Calculated properties

crystal & space group & system & method & remark & work function [eV] & experimental value \\
\hline
SrCa₃Zn₂(110) & P4mm & thickness t = 5.3 Å & optPBE-vdW & - & 2.93 & - \\
Heusler TiNi2Ga & Fm-3m & (110) surface, 4.1 Å film & r2SCAN & - & 4.35 & - \\
In2BiTe & Cmcm & (001) surface, 15.3 Å film & r2SCAN+D4 & - & 4.35 & - \\
MnFeSn₄(100) & I422 & thickness t = 12.9 Å & HSE06 & doubtful & 4.34 & - \\
Sc₂Ru₃Al(100) & Cmmm & thickness t = 10.8 Å & r2SCAN & - & 4.30 & - \\
LaPd₄Sn₂(100) & P4₂/mnm & thickness t = 12.0 Å & WC & - & 2.96 & - \\
Mn3Sn & - & (10-10) film, about 9 Å thick & PBEsol & doubtful & 4.44 & - \\
MoIr & - & (110) film, about 10 Å thick ({100} on the underlying cubic axes) & HSEsol & - & 4.71 & - \\
V3Ru & Cmcm & (001) surface, 4.2 Å film & r2SCAN+SOC & - & 4.55 & - \\
Ta₂WB₂ & - & (100) surface slab, film thickness ~12 Å, plane indexed on the ordered lattice & HSE06 & - & 4.26 & - \\
SrRhGa(101) & P4/nmm & thickness t = 3.7 Å & LDA & - & 2.91 & - \\
CaRh₂GaGe(100) & I4mm & thickness t = 4.2 Å & r2SCAN+SOC & - & 4.12 & - \\
Fe₃Sn(10-10) & P6₃/mmc & thickness t = 9.3 Å & r2SCAN & - & 4.56 & - \\
Ru₃PtGeSi₃ & - & (110) surface slab, ~11 Å thick & r2SCAN & - & 4.86 & - \\
Fe₂Pd₆Cu(001) & Fmmm & thickness t = 11.6 Å & PBEsol & - & 4.92 & - \\
δ′-dititanium nitride(101) & I4₁/amd & thickness t = 14.9 Å & PBEsol & - & 2.86 & - \\
SrAu₂Al₂ & - & (100) surface slab, film thickness ~9 Å, plane indexed on the ordered lattice & HSE06 & - & 3.69 & - \\
Sc₂RuZn₄(100) & P4/nmm & thickness t = 6.7 Å & PBEsol & - & 4.04 & - \\
tungsten(IV) telluride & Pmn2₁ & ultrathin sheet, 1 ML & rev-vdW-DF2 & - & 4.60 & WTe2 (Pmn21): work function 4.9 eV ((001) face, laser ARPES) \\
HfNbSn(100) & I4/mmm & thickness t = 6.0 Å & rMS-RPBEl & - & 4.11 & - \\
Rb₄Hg₂O(110) & C2/m & thickness t = 12.3 Å & HISS & - & 1.84 & - \\
MgAg₃ZnGa(100) & P2₁/m & thickness t = 14.8 Å & PBEsol & - & 4.13 & - \\
YPtPdIn(110) & F-43m & thickness t = 4.7 Å & HSE06 & - & 3.26 & - \\
V₁₁Co(001) & Immm & thickness t = 18.4 Å & r2SCAN & - & 4.83 & - \\